Simulation summary

According to r2SCAN+SOC, CsSnF<sub>3</sub> [R3c] has a theoretical smallest direct gap of 4.200 eV. At the r2SCAN+rVV10 level, La3CuSnSe7 [P63] (-3% uniaxial strain along [11-20]) shows a theoretical smallest direct gap of 1.485 eV. At the DFT (LDA) level, InCl2Br [C2/m] (+4.5% shear strain between [010] and [001]) shows a theoretical smallest direct gap of 2.999 eV. At the DD-PBE0 level, K2AsF5 [I4mm] shows a theoretical smallest direct gap of 9.550 eV. At the WC level, Tl3TeBr [C2/m] (-3% biaxial strain in the (100) plane) shows a theoretical smallest direct gap of 0.920 eV. Measurements on InSe (P63/mmc) find a band gap of 1.34 eV (as the energy of the lowest free exciton, at 17 K, by optical absorption, on a single crystal). At the rVV10 level, beta-InSe [P6<sub>3</sub>/mmc] (-1% uniaxial strain along [11-20]) (remark: doubtful: the gap is so narrow that the bands may be crossed or inverted) shows a theoretical smallest direct gap of 0.035 eV. Experimentally, Al0.8In0.2N (alloy, P63mc) has a band gap of 4.24 eV (film, along c, 300 K, spectroscopic ellipsometry). According to optB88-vdW, InAl4N5 [R3m] has a theoretical smallest direct gap of 1.418 eV. As measured, SnO2 (P42/mnm) has a band gap of 3.5 eV (n-type electrode). At the DD-RSH-CAM level, rutile SnO<sub>2</sub> [P4<sub>2</sub>/mnm] (-3% uniaxial strain along [001]) shows a theoretical smallest direct gap of 4.281 eV. At the hybrid DFT (HSE06) level, NaAg<sub>4</sub>Cl<sub>5</sub> [I4/mmm] shows a theoretical smallest direct gap of 3.985 eV. When unstrained LiTaO3 (R3c) is measured, the smallest direct gap is 4.9 eV (298 K). At the SCAN0 level, LiNbO3-type LiTaO<sub>3</sub> (+1.6% biaxial strain in the (10-10) plane, other dimensions held) shows a theoretical smallest direct gap of 6.288 eV. According to hybrid DFT (HSE06), LaLu<sub>3</sub>N<sub>2</sub>Se<sub>2</sub>F<sub>2</sub> [Cm] (+1% biaxial strain in the (010) plane, other dimensions held) has a theoretical smallest direct gap of 2.692 eV. At the HISS level, KF<sub>2</sub>H [P6<sub>3</sub>/mmc] shows a theoretical smallest direct gap of 9.762 eV. According to DFT (PBEsol), Cl₃FPRb [P1] (with the lattice vectors of RbAsCl₃F) has a theoretical smallest direct gap of 3.804 eV. According to DFT (PBEsol), Ca<sub>2</sub>CuO<sub>2</sub>Cl [R-3m] has a theoretical smallest direct gap of 2.810 eV. When unstrained ScNbO4 (monoclinic wolframite-type, P2/c) is measured, the band gap is 4.8 eV (powder, UV-vis diffuse reflectance). At the DFT (PBEsol) level, ScNbO<sub>4</sub> [C2/m] (+2.4% biaxial strain in the (001) plane) shows a theoretical smallest direct gap of 3.657 eV. According to hybrid DFT (HSE06), ordered Mg<sub>0.4</sub>Cd<sub>0.6</sub>S [R3m] (+0.75% biaxial strain in the (0001) plane) has a theoretical smallest direct gap of 2.690 eV. At the r2SCAN+D3(BJ)-ATM level, Ba<sub>2</sub>AlNbO<sub>6</sub> [Fm-3m] shows a theoretical smallest direct gap of 3.491 eV. According to DD-r2SCANH, CaSc<sub>2</sub>SnO<sub>6</sub> [R3] (on the lattice of CaY2SnO6) has a theoretical smallest direct gap of 5.760 eV. At the HSE06+D3(BJ) level, CdHg3O4 [Pm] (+2% biaxial strain in the (010) plane, other dimensions held) shows a theoretical smallest direct gap of 2.251 eV, a strain energy per atom of 6.958 meV/atom and a mean biaxial stress (tension positive) of 3.395 GPa. Experimentally, MgZn2O3 (alloy, P63mc) has a band gap of 3.99 eV (film, optical transmission). At the evGW@r2SCAN level, MgZn<sub>2</sub>O<sub>3</sub> [I4/mmm] (at 6 GPa) (remark: doubtful: differences from other cells or methods may come from unequal k-meshes, smearings or other settings) shows a theoretical smallest direct gap of 5.674 eV. At the DD-r2SCANH level, CsNaPH [P3m1] (at 2 GPa) shows a theoretical smallest direct gap of 3.149 eV. At the DSH level, HgCd<sub>3</sub>S<sub>2</sub>Se<sub>2</sub> [R3m] shows a theoretical smallest direct gap of 1.404 eV. At the HSE03 level, Ga<sub>3</sub>In<sub>2</sub>P<sub>4</sub>Sb [Cm] shows a theoretical smallest direct gap of 1.196 eV and a m<sub>h</sub>* (harmonic average over directions) of 0.173 m_e. At the CAM-B3LYP level, CsBaSrO<sub>6</sub>I [R3] shows a theoretical smallest direct gap of 7.215 eV.